DFT results

[DFT (LDA)] MoTaGeSi3 (space group #99): formation energy = -0.45 eV per atom
[rev-vdW-DF2] Sn4C3Ge (space group P3m1): density = 6.367 g/cm^3, ⟨dNN⟩ = 2.260 Å, unit-cell edge length a = 3.711 Å, lattice constant c = 12.76 Å, Sn-site bond distance averaged over the first neighbor shell = 2.240 Å
[DFT (PBEsol)] Mg2SrCO (space group #156), biaxial ε∥ = -1.6%, (10-10) plane: lowest zone-centre optic mode frequency (negative when imaginary) = 131.4 cm^-1
[DFT (PBE)] Mn-Zn-Pd compound MnZnPd2 (space group #47), at the lattice parameters of MnCoPd2: ⟨dNN⟩ = 2.689 Å, mean distance between the zinc site and the 12 closest atoms = 2.708 Å
[PBE0] Ti4LaPb2NaO12 (space group #111): calculated minimum direct band gap = 3.705 eV
[DFT (LDA)] Sc2InAlN4 (space group Cm): hole effective mass mh* harmonically averaged over directions = 0.469 m0
[DFT (PBEsol)] neodymium aluminum gallium oxide Nd2AlGaO6 (space group #148), +3% biaxial (0001) strain at constant perpendicular cell length: largest atomic spin magnetic moment = 2.837 Bohr magnetons, E_strained − E_unstrained = 26.13 meV/atom, mean in-plane stress (negative in compression) = 12.55 GPa
[DFT (PBE)] Y-Cd compound YCd2 (space group #191), biaxial ε∥ = +4.5%, (11-20) plane: V/N = 26.1 Å^3/atom; vs experiment: unstrained YCd2 (P-3m1): volume 24.09 Å³/atom (diffraction)